## tetragonal TiNbO4 (P-4m2), under 2.5 GPa
DFT-PBE results
electronic DOS in a window of about ±0.2 eV centered on the Fermi energy: 0.672 states/eV per atom
spin polarisation in the vicinity of the Fermi level: 89.36 %
largest on-site spin moment: 0.481 Bohr magnetons

## body-centered cubic niobium metal
DFT-PBE results
electronic DOS in a window of about ±0.2 eV centered on the Fermi energy: 1.546 states/eV per atom
Fermi velocity averaged over the Fermi surface: 5.509 10⁵ m/s

## FeB-type titanium monosilicide (Pnma), under biaxial strain of +0.75% in the (001) plane
DFT-r2SCAN results
electronic DOS in a window of about ±0.2 eV centered on the Fermi energy: 0.277 states/eV per atom
strain energy Es: 1.461 meV/atom
mean in-plane stress σ∥ (positive = tensile): 2.428 GPa

## orthorhombic Co4Zr2Si5 (Ibam)
DFT-PBE results
E_f: -0.57 eV/atom

## cubic Li2RhGa (F-43m)
optB88-vdW results
remark: without LO-TO splitting
highest optical phonon frequency at Γ: 421 cm⁻¹

## orthorhombic K2Co6O7 (Pnnm)
DFT-r2SCAN results
magnetization M: 0.00 μ_B/atom

## orthorhombic Pb2TiSnO6 (Pmm2), under biaxial strain of +2% in the (100) plane
MACE-MPA-0 (machine-learned potential) results
strain energy Es: 5.269 meV/atom
mean in-plane stress σ∥ (positive = tensile): 2.855 GPa

## rhombohedral ScGaAl2S6 (R3)
DFT-r2SCAN results
atomic volume: 18.4 Å³/atom

## hexagonal Sc2GaAlO6 (P-6m2), -1.5% [1-100] uniaxial strain
SCAN results
calculated smallest direct gap: 3.967 eV

## scheelite-type calcium molybdenum oxide (I4_1/a)
PET-OMAD-S+D3(BJ) (machine-learned potential) results
wavenumber of the lowest-lying optical phonon at the Brillouin zone centre (negative if imaginary): 103.0 cm⁻¹

## greenockite (cadmium(II) sulfide)
mBJ results
calculated smallest direct gap: 2.749 eV
measured: band gap 2.42 eV

## Ti5SnN6 (C2/m)
DFT-PBEsol results
electronic DOS in a window of about ±0.4 eV centered on the Fermi energy: 0.443 states/eV per atom

## TiSiO4 (Cmmm)
DFT-PBEsol results
calculated smallest direct gap: 1.096 eV

## B3 magnesium selenide
DFT (LDA) results
bulk elastic modulus: 51 GPa
measured: MgSe (Fm-3m): bulk modulus 62.8 GPa (powder, energy-dispersive X-ray diffraction under pressure)

## trigonal Co2AlPb2 (P-3m1), under biaxial strain of -1% in the (0001) plane
EAM (force field) results
strain energy Es: 0.990 meV/atom
mean in-plane stress σ∥ (positive = tensile): -0.740 GPa

## tetragonal BaTi3O6 (P4/mmm)
DFT-PBE results
remark: doubtful
electronic DOS in a window of about ±0.2 eV centered on the Fermi energy: 0.514 states/eV per atom
spin polarisation in the vicinity of the Fermi level: 72.45 %
largest on-site spin moment: 1.440 Bohr magnetons